First-principles data

AgVO3 in R3c
functional: HSE
calculated energy gap: 2.82 eV

Zn in Im-3m
functional: r²SCAN
formation energy: 0.10 eV per atom

tetragonal zircon BiVO4 in I41/amd, temperature: 300
functional: r²SCAN
c-axis phonon thermal conductivity κ_ph at T = 300 K (Boltzmann transport equation, r²SCAN meta-GGA): 2.50 W/mK
experimental value: BiVO4 (C2/c): thermal conductivity = 1.74 W/(m K) (polycrystal, 96% dense, 295 K, laser flash diffusivity with DSC heat capacity)

Sc5Zr2TiN8 (scandium zirconium titanium nitride) in I4/mmm, spin-orbit: if heavy
functional: linear response in r²SCAN
electron-phonon coupling parameter λ_el-ph: 0.37

Ac2Te3S2 in Cmcm, start: r²SCAN
functional: G0W0 from r²SCAN
G0W0 quasiparticle lifetime of electrons 2 eV above the Fermi level: 20.3 fs
G0W0 electron inelastic scattering length at 2 eV: 10.9 nm
τ_h at 2 eV (G₀W₀): 14.4 fs
inelastic mean free path (IMFP) of 2 eV holes from G₀W₀: 7.1 nm
G0W0 electron inelastic scattering length at 5 eV: 1.9 nm

NaLa3O4 (sodium lanthanum oxide) in Pm-3m
functional: r²SCAN
difference in %R between polarizations (λ = 633 nm): 0 points
mean interband contribution to Im ε between 800 and 2500 nm: 1.1
mean absorption cross section per unit volume of a small sphere in water at wavelengths from 700 to 1350 nm: 26.6 μm² per μm³
mean absorption cross section per unit volume of a small sphere in water at wavelengths from 400 to 700 nm: 32.0 μm² per μm³

ZrMnCo2As2 (zirconium manganese cobalt arsenide) in I-42d
functional: r²SCAN
formation energy: -0.52 eV per atom

CsBiSb (cesium bismuth antimonide) in C2/m, temperature: 600, bands: hse06, carriers: holes, doping: 19
functional: AMSET without the carriers' screening of phonons (r²SCAN's bands fitted to HSE06's, with spin-orbit coupling)
p-type carrier mobility at 600 K computed with AMSET: 14 cm²/Vs
second-best-axis μ_p at 600 K computed with AMSET: 11 cm²/Vs
relative contribution of polar optical phonons to hole scattering in the pure crystal at 600 K: 97 %
Fröhlich scattering rate for holes in the pristine material at 600 K: 189.2 per ps
hole mobility at p = 10¹⁹ cm⁻³ and 600 K (AMSET): 12 cm²/Vs
electrical conductivity σ computed with AMSET for 10¹⁹ cm⁻³ hole doping at 600 K: 20 S/cm

Mg3Al3N5 (magnesium aluminum nitride) in R3m
functional: r²SCAN
cell volume per atom: 11.2 Å^3/atom

Sc2NS (10-14) in R-3m
functional: r²SCAN
workfunction: 2.59 eV

Zr2MoTe2 (zirconium molybdenum telluride) in I4/mmm
functional: optB86b-vdW
density: 7.57 g/cm3
energy relative to the most stable decomposition products: 161 meV atom⁻¹
DOS at the Fermi level: 0.56 per eV per atom

PaNi2Ge2 (protactinium nickel germanide) in I4/mmm
functional: GGA-PBEsol
magnetization M: 0.00 Bohr magnetons per atom

spinel MgAl2S4
functional: r²SCAN+rVV10
formation energy: -1.40 eV per atom

Se5S in C2, temperature: 600, bands: hse06, carriers: holes, doping: 19
functional: strained cells' levels (r²SCAN, without spin-orbit coupling)
deformation potential E_def of the valence band: 1.9 eV

Sr2BiSnO6 in P21/c
functional: r²SCAN
net transport spin polarization along the majority-spin direction: 0.00 %
min. plasma freq. over all directions: 2.01 eV
ħω_p (largest principal component): 2.45 eV
ρ × λ: 39.0 10⁻¹⁶ Ω m²
ρ_0λ along the optimal transport axis: 32.2 10⁻¹⁶ Ω m²
(ρλ)_max (worst axis): 47.4 10⁻¹⁶ Ω m²

Si2Te3 in P-31m
functional: r²SCAN+rVV10
formation energy: 0.00 eV per atom
experimental value: Si2Te3 (P-31c): formation enthalpy = -18.3 kcal/mol (mass spectrometry of vapour)

Ag3GeS4 in I-42m
functional: r²SCAN+rVV10
shear modulus of elasticity: 12 GPa
Young's modulus (Y): 35 GPa

Lu2Zr3O9 in P-1
functional: HSE
calculated energy gap: 5.25 eV

AgBiHg2Ti4O12 in Immm
functional: r²SCAN
optical dielectric constant calculated with r2SCAN: 8.08

Fe-Pd compound FePd in P4/mmm, (1 0 4)-oriented surface
functional: r²SCAN
workfunction: 4.67 eV

TaWO3F3 in R3m
functional: r²SCAN
magnetization M: 0.00 Bohr magnetons per atom

YAu2Si2 (yttrium gold silicide) in P4/nmm
functional: r²SCAN
calculated energy gap: 0.00 eV

Ti-Ta-Al compound TiTa3Al3 in P-6m2
functional: r²SCAN
calculated energy gap: 0.00 eV

PbBi(OH)Te2·2H2O in Cm
functional: optB86b-vdW
cell volume per atom: 17.9 Å^3/atom